formula & space group & case & theory & remark & result & lab value \\
\hline
hexagonal Li₃P & - & biaxially strained by +0.5% in the (11-20) plane & HSE06 hybrid DFT & - & theoretical Eg 1.3 eV & - \\
Al & Fm-3m & -1% biaxial strain in the (110) plane & RPBE & doubtful: the k-mesh, or the interpolation on it, may be too coarse & volume 16 Å3/atom & unstrained Al (Fm-3m): volume = 16.41 Å³/atom (diffraction) \\